DFT results

According to LDA, trigonal Te [P3121] has a cell volume per atom of 32.1 Å³ per atom. Experiment gives it a volume of 33.94 Å³/atom (diffraction). According to optB86b-vdW, Mn3RuSi4 [R3] (at 4 GPa) has a magnetic moment per atom of 0.35 μB/atom.